{"formula": "InTe", "sg": "P63/mmc", "xc": "GW (G₀W₀@PBE)", "remark": "doubtful: the step to a band edge, which was taken from another method's bands, may not hold here", "theoretical band gap [eV]": 0.7, "experimental value": "InTe (P63/mmc): band gap 2.1 eV (film, 1 layer, scanning tunnelling spectroscopy)"}
{"formula": "Sb4SeTe5", "sg": "R-3m", "case": "(001) biaxial strain, ε = -0.75%", "xc": "PET-OMat-S+D3(BJ) (machine-learned potential)", "volume [Å³/atom]": 31}
{"formula": "hafnium silicon selenide", "sg": "P4/nmm", "case": "(001) biaxial strain, ε = -2%", "xc": "PET-OMat-S (machine-learned potential)", "remark": "doubtful: it relaxed to a cell whose proportions differ from the given one's by over 8%", "volume [Å³/atom]": 20, "experimental value": "unstrained HfSiSe (P4/nmm): volume 18.27 Å³/atom (diffraction)"}
{"formula": "YCu2Ge2", "sg": "I4/mmm", "xc": "DFT (PBEsol)", "density [g/cm³]": 7.341, "mean distance to the nearest neighbour [Å]": 2.539, "lattice constant a [Å]": 4.004, "lattice constant c [Å]": 10.19, "mean distance from the Y site to its 16 nearest neighbours [Å]": 3.162, "experimental value": "a = 4.035, c = 10.303 Å (CeAl2Ga2 type)"}
{"formula": "Hf2ZrNbO8", "sg": "Pmm2", "case": "(001) biaxial strain, ε = -1.5%", "xc": "DFT (PBE)", "energy relative to the unstrained cell [meV/atom]": 9.337, "mean in-plane stress, positive in tension [GPa]": -8.772}
{"formula": "Al3P2As", "sg": "P3m1", "xc": "r²SCAN+D3(BJ)", "lowest optical phonon at the zone centre (negative if imaginary) [cm⁻¹]": 82.81, "mean electronic relative permittivity": 7.581}
{"formula": "MoCr2CoB3", "sg": "Cmcm", "xc": "DFT (PBE)", "volume [Å³/atom]": 9}
{"formula": "YSi2TaO8", "sg": "I-4m2", "xc": "DFT (PBE)", "remark": "doubtful: it includes the strain energy of another functional's geometry", "energy of formation [eV/atom]": -2.9}